## ScAgAu3 (Cm)
GGA-PBEsol results
cell volume per atom: 17.2 A^3/atom

## KRbSe2 (P-62m), gap: HSE06, wavelength: 480, thickness: 500
r²SCAN+rVV10 with independent particles and HSE06's gap results
high-frequency dielectric constant ε∞ in the independent-particle approximation: 3.55

## Cs2BiNb5O15 (P4bm)
HSE results
theoretical band gap Eg: 4.57 eV

## B2Li3O6Sc (P-3)
r²SCAN results
ε∞: 2.98
frequency of the lowest-lying optical mode: 152 1/cm
ω_max(Γ) with LO–TO splitting: 1394 1/cm
polar coupling factor 1/ε(∞) − 1/ε(0): 0.241

## H2Tb (Fm-3m)
PBEsol, at 300 K with vibrations results
atomic volume at room temperature with phonon contributions (PBEsol): 11.94 A^3/atom
lab value: volume 12.03 Å³/atom (diffraction)

## NNaSr3 (P63/mmc)
r²SCAN results
r2SCAN resistivity of a square wire of width 8 nm at room temperature: 38.1 μΩ cm

## CaSnTe2 (Pm)
r²SCAN+rVV10 results
lowest Γ-point optical vibrational wavenumber: 20 1/cm
ω_max(Γ) with LO–TO splitting: 181 1/cm

## NbSe2I2 (C2/m)
r²SCAN results
effective hole mass mh* along the direction of largest mass: 6.53 mₑ
vertical energy spacing from the valence band edge to the next band below: 0.78 eV
minimum energy separation to the next conduction band for states near the CBM: 0.51 eV
smallest energy separation to the next band among states near the valence band maximum: 0.59 eV
mean in-plane me* (r²SCAN): 1.12 mₑ

## Ba3Zr2Te2S5 (I4/mmm)
r²SCAN+rVV10 results
mass density: 4.87 g cm⁻³
E_hull (compound itself excluded from the hull): 11 meV per atom
cohesive energy of the solid: 5.34 eV/atom

## beta-AgI
r²SCAN+rVV10 results
theoretical band gap Eg: 1.78 eV
lab value: band gap 2.8 eV (wurtzite, 300 K)

## As5Na11Si6Te22 (C2), gap: HSE06, wavelength: 589, thickness: 30
r²SCAN+rVV10 with independent particles and HSE06's gap results
polarization-dependent absorption edge shift: 0.10 eV
linear absorption coefficient at a wavelength of 589 nm: 16.03 per μm
photovoltaic efficiency limit for an absorber thickness of 30 nm: 16.9 %
high-frequency dielectric constant ε∞ in the independent-particle approximation: 10.94

## Bi2Li (P4/mmm)
r²SCAN results
mass density: 8.61 g cm⁻³
E_hull (compound itself excluded from the hull): 91 meV per atom
cohesive energy of the solid: 2.24 eV/atom
DOS at the Fermi level: 0.38 per eV per atom